Formula; Space group; Case; Functional; Remark; Result; experiment
CsYS2; R-3m; -; DFT (PBEsol); without LO-TO splitting; ω_max(Γ) 268 cm-1; -
Ni1 Sn2; Fm-3m; -; HSE06 hybrid DFT; -; "isotropic aggregate V_P 4.173 km s⁻¹; polycrystalline shear wave velocity 2.106 km s⁻¹; Debye temperature Θ_D from the average sound velocity 259.3 K"; -
Cd1 In2 S4; P-42m; -; DFT-LDA; -; calculated smallest direct gap 1.349 eV; Cd1 In2 S4 (spinel, Fd-3m): smallest direct gap = 2.62 eV (300 K, allowed transition, optical)
CuNiO2; C2/m; -; HSE06 hybrid DFT; doubtful; largest local spin magnetic moment μ_spin 1.662 μB; -
ordered VI1.25Br0.75; Cm; -; HSE06+D3(BJ); not the ground state; calculated electronic band gap 3.56 eV; -
Au2 Ba1 O2; I41/amd; -; HSE06 hybrid DFT; -; calculated electronic band gap 2.46 eV; -
ZnSe; P42/mnm; -; PET-MAD-S 1.6 (machine-learned potential); -; volume 23.9 Å^3/atom; ZnSe (F-43m): volume = 22.76 Å³/atom (diffraction)
Co1 Cu2 Ir1 Ni4; I4/mmm; -; PET-OMat-S (machine-learned potential); -; incompressibility 187 GPa; -
Se1 Ta2; P4/nmm; uniaxial [100] strain of +2.4%; r²SCAN+D3(BJ); -; "c lattice constant 9.864 Å; mass density 12.95 g/cc; mean NN distance 2.722 Å; shortest Ta–neighbor distance in the first coordination shell 2.675 Å; distance from tantalum to the furthest atom in its first coordination sphere 3.444 Å; average transverse strain -0.760 %"; unstrained Se1 Ta2 (P4/nmm): a = 3.375, c = 9.832 Å (diffraction)
Sr2MgP2; Cmc21; -; GW (G₀W₀@HSE06); -; calculated electronic band gap 2.31 eV; -
Br6 Ru1 Zr1; P31m; -; rVV10; -; incompressibility 18 GPa; -
Mg1 Sb2; Immm; -; r2SCAN meta-GGA; -; volume 26.2 Å^3/atom; -
Al1 Co2 Ga2 Ir1; I4mm; -; SevenNet-l3i5 (machine-learned potential); -; formation enthalpy -0.47 eV atom⁻¹; -
Cu1 La1 S3 Sn1; P21/m; under biaxial strain of +1% in the (001) plane; DFT (PBEsol); -; "minimum optical phonon frequency ω_min at the Γ point (imaginary modes negative) 45.20 cm-1; mean high-frequency relative permittivity 9.337; n_∞ (orientational average) 3.056"; -
As1 Be1 Cs1; C2/m; -; r2SCAN meta-GGA; -; formation enthalpy -0.58 eV atom⁻¹; -
Al1 Cu2 Ta1; P4/mmm; -; HSE06 hybrid DFT; -; "near-Fermi-level density of states (DOS, window half-width ≈ 0.2 eV) 0.462 states/eV per atom; mean carrier speed at the Fermi energy 4.506 10⁵ m/s"; -
Ag1 Au3 Ca8; P422; -; rev-vdW-DF2; doubtful; near-Fermi-level density of states (DOS, window half-width ≈ 0.4 eV) 0.757 states/eV per atom; -
Al1 B3 N4; P-43m; P = 4 GPa; r2SCAN meta-GGA; -; "minimum optical phonon frequency ω_min at the Γ point (imaginary modes negative) 474.3 cm-1; lattice thermal conductivity at room temperature, averaged over x, y and z 150.6 W/m·K; average lattice thermal conductivity of the isotopically pure crystal at room temperature 159.8 W/m·K"; -
ZrTa2C2; Immm; -; SG4; -; calculated electronic band gap 0.00 eV; -
Ga1 La1 Mg1 Zn2; I-4m2; -; r2SCAN meta-GGA; -; "mass density 5.792 g/cc; mean NN distance 2.714 Å; lattice constant a 4.332 Å; c lattice constant 11.12 Å; avg. NN distance at the Ga site (4 neighbors) 2.658 Å"; -
Co1 Ga1 La2 O6; R-3; -; r2SCAN meta-GGA; -; minimum optical phonon frequency ω_min at the Γ point (imaginary modes negative) 59.09 cm-1; -
Cu2ZnZrSe4; I-4; -; r2SCAN meta-GGA; doubtful; m_h* (harmonic average over directions) 0.736 mₑ; -
Ge3 Si2 Sn1; P3m1; under biaxial strain of -1.5% in the (0001) plane; DFT (PBEsol); -; "lattice constant a 3.988 Å; c lattice constant 10.05 Å; mass density 4.712 g/cc; mean NN distance 2.438 Å; shortest Si–neighbor distance in the first coordination shell 2.405 Å; distance from silicon to the furthest atom in its first coordination sphere 2.592 Å"; -
CrAu5; Cmmm; -; r²SCAN+rVV10; doubtful: it includes the strain energy of another functional's geometry; formation enthalpy -0.05 eV atom⁻¹; -
Ag7 Au1 Sb2 Sn2; Fmm2; -; WC; -; near-Fermi-level density of states (DOS, window half-width ≈ 0.4 eV) 0.317 states/eV per atom; -
La1 P1 Zn5; P4/mmm; fixed LaPd5P cell; HSE06 hybrid DFT; -; calculated electronic band gap 0.00 eV; -
Al5 N3 P2; R-3m; -; DFT (PBEsol); -; incompressibility 169 GPa; -
Li2Pb2Se3; C2/m; -; r2SCAN meta-GGA; -; volume 25.9 Å^3/atom; -
Cd1 Hg2 S1 Se1 Te1; P21; -; Stillinger-Weber (force field); -; "VRH shear modulus G 21.55 GPa; polycrystalline Young's modulus (Hill) 56.87 GPa; maximum zone-centre vibrational frequency of the computational cell 341.6 cm-1; energy relative to the composition-weighted average of CdHg2S2Se and CdHg2Te2Se in their Cmc21 forms 5.681 meV/atom; Poisson's ratio (Hill) 0.319; isotropic aggregate V_P 3.344 km s⁻¹"; -
Al1 Ge1 Ni1; F-43m; P = 4 GPa; r2SCAN meta-GGA; -; "near-Fermi-level density of states (DOS, window half-width ≈ 0.2 eV) 0.322 states/eV per atom; mean carrier speed at the Fermi energy 9.334 10⁵ m/s"; -
SrCaCdAsSb; Cmc21; -2% uniaxial strain along [100]; r2SCAN meta-GGA; -; calculated electronic band gap 0.89 eV; -
Br1 Cs6 H4 I1; C2/m; -; DFT (PBEsol); -; "polycrystalline shear wave velocity 1.262 km s⁻¹; Debye temperature Θ_D from the average sound velocity 124.8 K"; -